When IrCo (#187) (spin-restricted) is calculated with r2SCAN, the volume is 12 Å³/atom.

When CuSc₃N (#74) is calculated with r2SCAN, the volume is 16 Å³/atom.

When Al₂Ni₃Ca (#191) is calculated with r2SCAN+rVV10, the volume is 15 Å³/atom.

We ran r2SCAN+U on Nb₈Co₇CdLa₈Ca₈O₄₈ (#1) and found that its volume is 13 Å³/atom.

We ran r2SCAN on Sr2PdZn (Amm2) and found that its volume is 29 Å³/atom.

Measurements on Cs2PbNb6Cl18 (R-3) find a volume of 25.16 Å³/atom (293 K, diffraction). We ran r2SCAN+rVV10 on Cs2PbNb6Cl18 (R-3) and found that its volume is 25 Å³/atom.

When CdNi₆Pr₁₂ (#204) is calculated with r2SCAN+rVV10, the volume is 27 Å³/atom.

We ran r2SCAN on Nb₇RuLi₂₄O₂₈ (#1) and found that its volume is 10 Å³/atom.

We ran r2SCAN on ZnRhCa₄ (#15) and found that its volume is 29 Å³/atom.

When NbHTe₂ (#160) is calculated with optB86b-vdW, the volume is 20 Å³/atom.

When Zn2V2O7 (C2/m) is measured, the volume is 12.71 Å³/atom (diffraction). When beta-Zn2V2O7 (C2/m) is calculated with r2SCAN+U, the volume is 12 Å³/atom.

We ran r2SCAN on Sn₂Zr₃ (#127) and found that its volume is 23 Å³/atom.